Formula & Space group & Case & experimental value & Functional & Result \\
\hline
ordered Hf0.75Zr0.25N & No. 221 & - & - & the RPA on the bulk modulus (on r2SCAN's orbitals) & bulk modulus K calculated within the RPA 283 GPa \\
TaIrBe & Pnma & - & - & r2SCAN & ρ 15.87 g/cm3; signed distance to the hull of all other phases (positive above) 58 meV/atom; cohesive energy E_c 6.92 eV per atom; DOS at the Fermi level 0.45 per eV per atom \\
GaHf4N2 & No. 194 & (20-21) surface & - & r2SCAN & vacuum work function 3.8 eV \\
MnTh2N3 & Immm & - & - & r2SCAN & largest atomic magnetic moment 2.39 μ_B; saturation magnetic polarisation J_s 0.00 T; spin polarization ratio at the Fermi energy (absolute value) 0.00 %; min(E_non-FM) − E_FM -75 meV per magnetic atom \\
Sc4Cu2O & I4/mmm & - & - & r2SCAN & bulk modulus B_0 97 GPa \\
Rb2CdGeTe4 & I-42m & - & - & AFQMC on cohesion (with the RPA's size correction) & E_coh (AFQMC) 2.745 eV per atom; ratio of the correlation contribution to the total cohesive energy 47 % \\
O9Sb2Sr3Zn & No. 164 & (01-12) surface & - & r2SCAN & surface energy γ 1.0 J/m² \\
CoFe6 & No. 166 & (21-37) surface & - & r2SCAN & vacuum work function 4.1 eV \\
Y2SiSe & Cmcm & - & - & r2SCAN+rVV10 & net magnetization 0.0 Bohr magnetons per atom \\
Sc2Co21B6 & Fm-3m & - & - & r2SCAN & largest atomic magnetic moment 2.13 μ_B; saturation magnetic polarisation J_s 1.16 T; spin polarization ratio at the Fermi energy (absolute value) 57 %; min(E_non-FM) − E_FM 25 meV per magnetic atom \\
orthorhombic sodium manganese dioxide & - & - & - & r2SCAN+U & formation energy per atom -2.1 eV per atom \\
Cu4Te3S & Pmn21 & (111) surface & - & r2SCAN+rVV10 & surface energy γ 0.5 J/m² \\
famatinite (Cu3S4Sb) & - & - & volume = 19.55 Å³/atom (diffraction) & HSE06 & V/N 20 Å^3/atom \\
Hf3Cu4 & I4/mmm & (107) surface & - & r2SCAN & surface energy γ 2.0 J/m² \\
ScCuSi & Pnma & - & - & r2SCAN & V/N 16 Å^3/atom \\
SnTi2 & No. 194 & - & - & r2SCAN & G 67 GPa; Young's modulus of elasticity 170 GPa \\